DFT results

r2SCAN meta-GGA run on RbLi2BiBr5Cl in P1 finished: V/N = 34.3 Å3/atom
MACE-MPA-0 (machine-learned potential) run on BaLu2O4 in Cmcm finished: V/N = 15.2 Å3/atom
DFT (PBEsol) run on AuAsO4 in C2/c, No. 15 (remark: doubtful: it relaxed to a cell whose proportions differ from the given one's by over 8%) finished: V/N = 15.7 Å3/atom
DFT-LDA run on Cs2SnCl4I2 in I4/mmm, No. 139 finished: V/N = 31.8 Å3/atom
r2SCAN meta-GGA run on La-Cu-Pd-In compound LaCuPdIn in R3m, No. 160 finished: V/N = 21.9 Å3/atom
MS-PBEl run on gallium antimonide finished: V/N = 29.4 Å3/atom
DFT (PBEsol) run on Hf-Cu-Ga compound HfCu4Ga in F-43m, No. 216 finished: V/N = 13.4 Å3/atom
HSE06 hybrid DFT run on cobalt monogermanide in Pnma, No. 62 finished: V/N = 12.6 Å3/atom
MEAM (force field) run on B19 TiPt in Pmma, +3% uniaxial strain along [001] finished: V/N = 15.9 Å3/atom [experiment: unstrained TiPt (Pm-3m): volume 16.26 Å³/atom (diffraction)]
mBEEF run on Cu3AsS4 in P-43m, No. 215 finished: V/N = 18.4 Å3/atom [experiment: Cu3AsS4 (Pmn21): volume 18.37 Å³/atom (diffraction)]
DFT (PBEsol) run on Cu-Ni-Zn compound CuNiZn2 in P4/mmm, No. 123 finished: V/N = 11.9 Å3/atom
r2SCAN+D3(BJ) run on 3R-tungsten disulfide in R3m, No. 160, -2.4% biaxial strain in the (0001) plane finished: V/N = 17.3 Å3/atom [experiment: unstrained WS2 (R3m): volume 17.74 Å³/atom (diffraction)]
r2SCAN meta-GGA run on K2CaIBr3 in Cm finished: V/N = 35.2 Å3/atom
vdW-DF3-opt2 run on BeHg4S4Te in R3m, No. 160 finished: V/N = 25.4 Å3/atom
r2SCAN+D3(BJ) run on In2SeS in Cm, -1% uniaxial strain along [010] finished: V/N = 25.4 Å3/atom
DFT (PBEsol) run on AgHg2InSeS3 in Cm, No. 8 finished: V/N = 25.4 Å3/atom
r2SCAN+SOC run on Sc-Ti-Ir compound ScTiIr in P-62m, No. 189 finished: V/N = 18.1 Å3/atom
r2SCAN+D3(BJ)-ATM run on Zn4SiGeO8 in F-43m, No. 216 finished: V/N = 9.9 Å3/atom
PET-OMat-S+D3(BJ) (machine-learned potential) run on zirconium(IV) nitride in Fd-3m, No. 227 finished: V/N = 13.5 Å3/atom [experiment: Zr3N4 (I-43d): volume 10.94 Å³/atom (diffraction)]
WC run on strontium silver sulfide (SrAg2S2) in P-3m1, No. 164 finished: V/N = 21.6 Å3/atom
SevenNet-l3i5 (machine-learned potential) run on Co-Rh compound Co4Rh in I4/m, No. 87, -1% biaxial strain in the (001) plane finished: V/N = 11.4 Å3/atom
PET-OMat-S (machine-learned potential) run on Ca4Cu4SbAs3 in I4mm, No. 107, at 10 GPa finished: V/N = 18.2 Å3/atom
PET-OMAD-S (machine-learned potential) run on Cs2Mg2SnTe4 in C2/m finished: V/N = 36.7 Å3/atom
HSE06 hybrid DFT run on CaNi2AgZn2 in P-3m1 finished: V/N = 17.0 Å3/atom
HISS run on Cu-Al compound CuAl in Pm-3m, No. 221 finished: V/N = 13.2 Å3/atom [experiment: CuAl (C2/m): volume 14.03 Å³/atom (diffraction)]
DFT (PBEsol) run on CdSnSiO5 in C2/c, No. 15, -1.6% uniaxial strain along [001] finished: V/N = 12.1 Å3/atom
DFT (PBEsol) run on MgZnCd2Te4 in Cm, -3% biaxial strain in the (010) plane finished: V/N = 31.3 Å3/atom
SevenNet-l3i5 (machine-learned potential) run on Ti-Ni-Ga compound Ti2Ni2Ga in Cmmm, No. 65 (remark: doubtful: it relaxed to a cell whose proportions differ from the given one's by over 8%) finished: V/N = 13.5 Å3/atom
DFT-LDA run on rubidium cadmium bismuth iodide (RbCdBiI6) in P312, No. 149, at 3 GPa finished: V/N = 37.4 Å3/atom
r2SCAN+SOC run on La-Pd-Zn-Pb compound LaPdZnPb2 in I-4m2, No. 119 finished: V/N = 24.6 Å3/atom
r2SCAN meta-GGA run on Ca2MgSnN in P4/mmm finished: V/N = 21.1 Å3/atom
DFT (PBEsol) run on gallium nitride finished: V/N = 11.4 Å3/atom [experiment: volume 11.52 Å³/atom (diffraction)]